At the r2SCAN+rVV10 level, Ta substituting for Hf in HfFeZn4 [F-43m] (1 in 4) (remark: doubtful: the moment doesn't fit the electron count, so bands are partly filled on this k-mesh) shows a net spin magnetic moment per cell of 5.593 Bohr magnetons and a maximum site-projected spin moment of 2.571 Bohr magnetons.
According to HSE, Bi on the Po site in tetragonal Cs2PoCl2Br4 [I4/mmm] (1-in-4 replacement) has a calculated largest E_g near the Fermi energy of 2.555 eV, a calculated E_gap (HOMO-LUMO) of 0.718 eV, a net spin magnetic moment per cell of 1 Bohr magnetons and a maximum site-projected spin moment of 0.139 Bohr magnetons.
At the r²SCAN level, a neutral Pd vacancy in L12 YPd3 [Pm-3m] (32-atom cell) shows a density of states N(E) averaged over approximately E_F ± 0.4 eV of 0.450 states/eV per atom.
At the LDA level, In on the Sn site in triclinic ordered Pb4SnS2.5Se2.5 [P-1] (1-in-4 replacement) (remark: doubtful) shows a net spin magnetic moment per cell of 0.000 Bohr magnetons and a maximum site-projected spin moment of 0.000 Bohr magnetons.
At the PBEsol+D3 level, Cs2SnCl2I2 [I4/mmm] shows an electron effective mass of 0.27 mₑ.
According to r²SCAN, tetragonal WV8(101) [I4/mmm] (film 5.7 angstroms in thickness) has a workfunction of 3.83 eV.
According to BEEF-vdW, Al on the Pb site in monoclinic SnPbS2 [P21/c] (1-in-8 replacement) has a calculated largest E_g near the Fermi energy of 0.731 eV and a calculated E_gap (HOMO-LUMO) of 0.214 eV. When undoped SnPbS2 (Pnma) is measured, the optical gap is 1.05 eV.
According to r2SCAN-L, hexagonal Fe [P6/mmm] (remark: doubtful: it relaxed to a cell whose proportions differ from the given one's by over 8%) has a V/N of 12.1 Å³/atom. Measurements on Fe (Im-3m) find a volume of 11.64 Å³/atom (10 K, diffraction).
At the HSEsol level, monoclinic CSi7 [C2/m] shows a calculated bandgap energy of 0.00 eV.
According to sX-LDA, a two-dimensional (2D) nanosheet of rhombohedral PtSn2S6 [R-3] (1-layer slab) has a calculated minimum direct energy gap of 2.664 eV.
At the r²SCAN level, Cs4BeAsP [R3m] shows a polycrystalline shear wave velocity of 1.327 km s⁻¹ and a Θ_D (elastic) of 126.9 K.
At the HSE06+D3 level, a two-dimensional (2D) nanosheet of trigonal AlPSiS [P3m1] (1-layer slab) shows an avg. NN distance r_NN of 2.282 Å, a vertical height h between the lowest and highest atoms of 4.474 Å and an a-axis length of 3.537 Å.
According to r2SCAN+SOC, tetragonal ZnSr4Ba [P4/mmm] has a density of states N(E) averaged over approximately E_F ± 0.4 eV of 1.144 states/eV per atom.
According to MACE-MPA-0 (machine-learned potential), a neutral vacancy on the Au sublattice in orthorhombic AuPd2Ba5 [Fmmm] (supercell size: 32 atoms, reference: pure elements) has an energy of formation of 1.65 eV.
According to r²SCAN, orthorhombic GdF3(010) (film 3.5 angstroms in thickness) has a valence band maximum below the vacuum level of 9.39 eV.
At the GGA-PBEsol level, the (100) surface of Ga3NAsSb [Imm2] (3.7 Å film) shows a surface formation energy of 0.42 J/m^2.
At the r2SCAN+D3(BJ) level, P on the Se site (site 3 of 4) in trigonal ordered W0.75Mo0.25S0.5SeTe0.5 [P3m1] (1-in-12 replacement) shows an a-axis length of 3.320 Å, a c lattice constant of 26.07 Å, a mean distance between the dopant and its 3 nearest neighbours of 2.403 Å and a relative variation of the volume per atom of -0.961 %.
According to GGA-PBEsol, the (100) surface of Mg2Pd2In3 [C2/m] (9.1 Å film) has a calculated bandgap energy of 0.00 eV.
According to r2SCAN+D3(BJ)-ATM, cubic GaYF6 [Fm-3m] (remark: doubtful) has a m_h* (harmonic average over directions) of 3.872 mₑ.
At the optB88-vdW level, tetragonal Zn2Mg2Sr(100) [I4/mmm] (film 11.0 angstroms in thickness) shows a density of states N(E) averaged over approximately E_F ± 0.2 eV of 0.587 states/eV per atom.
At the r²SCAN level, orthorhombic Au3Y2Ge [Pmm2] shows a V/N of 21.2 Å³/atom.
At the GGA-PBEsol level, the (110) surface of HfTa5Mo4 [P4/mmm] (6.8 Å film) shows a workfunction of 4.68 eV.
According to r²SCAN, a neutral vacancy on the Se sublattice (next to 4 Ni) in tetragonal GaNi5Se8 [I-4m2] (supercell size: 28 atoms, reference: pure elements) has an energy of formation of 1.83 eV.
According to HSE, rhombohedral BiKSTe(11-20) [R3m] (film 6.4 angstroms in thickness) has a calculated minimum direct energy gap of 1.691 eV.
At the HSE level, Br on the Te site in cubic BeTe [F-43m] (1-in-27 replacement) shows a calculated largest E_g near the Fermi energy of 2.531 eV and a calculated E_gap (HOMO-LUMO) of 0.000 eV. In experiments on undoped BeTe (zinc blende, F-43m), the band gap is 2.8 eV (300 K, indirect, optical reflection).
At the HSE level, Se on the P site (site 1 of 2) in monoclinic Al2Sr3P4 [C2/c] (1-in-16 replacement) shows a calculated largest E_g near the Fermi energy of 1.998 eV and a calculated E_gap (HOMO-LUMO) of 0.000 eV.
According to PET-OMAD-S (machine-learned potential), a neutral vacancy on the Ga sublattice in tetragonal Ga2ZnSc3 [P4/mmm] (supercell size: 24 atoms, reference: pure elements) has an energy of formation of 1.66 eV.
According to GGA-PBEsol, Sr on the K site in monoclinic ordered Cs0.5K0.5O [C2/c] (1-in-8 replacement) has a net spin magnetic moment per cell of 0.926 Bohr magnetons and a maximum site-projected spin moment of 0.030 Bohr magnetons.
At the HISS level, hexagonal ScS(10-10) [P63/mmc] (film 6.1 angstroms in thickness) shows a density of states N(E) averaged over approximately E_F ± 0.2 eV of 0.404 states/eV per atom.
At the r²SCAN level, Mo substituting for Zr (13-fold site) in Co2Zr3Si4 [C2/m] (1 in 9) shows an energy of substitution of 1.61 eV.
According to r²SCAN, Al substituting for Pb in PbCdSn2Se4 [P-1] (1 in 4) has an a-axis length of 4.261 Å, a unit-cell parameter b of 7.307 Å, a c lattice constant of 7.281 Å, a mean distance between the dopant and its 6 nearest neighbours of 2.615 Å and a relative variation of the volume per atom of -1.121 %.
At the r2SCAN+D3(BJ) level, Bi substituting for Te in MgTe [R-3m] (1 in 14) shows a net spin magnetic moment per cell of 1 Bohr magnetons and a maximum site-projected spin moment of 0.304 Bohr magnetons.